formula; space group; case; theory; remark; result; measured
NaP15Si9W4; P-3m1, #164; -; r2SCAN+rVV10; -; net magnetic moment 0.00 μB per atom; -
AgGaP2S6; Pbca, #61; -; DFT-HSE06; -; calculated band gap 3.33 eV; -
zinc beryllium telluride Zn3BeTe4; R3m, #160; -; r2SCAN+rVV10; -; energy above competing phases 22 meV/atom; -
Ag2Al2PbS8Sn3; P21/c, #14; -; r2SCAN+rVV10; -; "shear modulus 19 GPa; Young's modulus 49 GPa"; -
Cu9Ga2IrNiPt3; Pm, #6; -; r2SCAN+rVV10; -; bulk modulus 201 GPa; -
As2GeTe5; Pnma, #62; -; r2SCAN+rVV10; -; bulk modulus 10 GPa; -
AlC7NSi7; Pmn21, #31; (010) surface; band alignment (HSE06, as a correction to r2SCAN+rVV10); "from the mean of two faces 0.3 eV apart; about 0.3 eV more on a face of like energy"; margin for making hydrogen at pH 7 by HSE06 1.27 eV; -
NaHf3N4; R-3m; -; DFT-r2SCAN; -; bulk modulus 165 GPa; -
Co16Fe10Ga13NbNi8; Pmm2, #25; -; DFT-r2SCAN; -; volume 11.8 Å³ per atom; -
O8Te3Zr; Ia-3, #206; -; DFT-HSE06; -; volume 15.7 Å³ per atom; volume = 15.06 Å³/atom (293 K, diffraction)
lithium vanadium oxide LiV6O7; R-3m, #166; -; DFT-r2SCAN; -; net magnetic moment 0.00 μB per atom; -
GaGeS2; P-3m1; -; r2SCAN+D4; -; volume 21.5 Å³ per atom; -